When GaZn₂Li₂Sb (R3m, no. 160) is calculated with LDA, the volume is 17.5 Å³ per atom.

We ran GFN1-xTB (tight binding) on ordered Sn₀.₅Ge₀.₅ (F222, no. 22) (-3.6% biaxial strain parallel to (100)) and found that its energy relative to the unstrained cell is 38.10 meV/atom and its mean in-plane stress, positive in tension is -9.048 GPa.

We ran LAK on Ba2TiSnO6 (Pmm2) (+1% biaxial strain in the (010) plane) and found that its theoretical smallest direct gap is 3.392 eV.

When WNbS₃Se (P3m1, no. 156) is calculated with PBE+D3(BJ), the formation energy is -0.96 eV per atom.

When Sn₄Si₃C (Pm, no. 6) is calculated with GGA-PBE, the volume is 22.5 Å³ per atom.

When chalcopyrite GaCuSe₂ is calculated with GGA-PBEsol, the volume is 21.7 Å³ per atom. When it is measured, the volume is 21.76 Å³/atom (293 K, diffraction).

We ran SCAN on BiNbLi₂O₆ (R-3, no. 148) (+2.25% (0001) biaxial strain, out-of-plane dimension fixed) and found that its hole mass (harmonic mean over directions) is 2.351 m_e.

We ran SevenNet-l3i5 (machine-learned potential) on MoTa₅N₆ (P-31m, no. 162) and found that its shear modulus (Hill average) is 154.4 GPa, its Young's modulus (Hill average) is 403.7 GPa, its elastic constant C11 is 542.2 GPa, its elastic constant C12 is 279.8 GPa, its elastic constant C13 is 179.8 GPa and its elastic constant C33 is 800.5 GPa.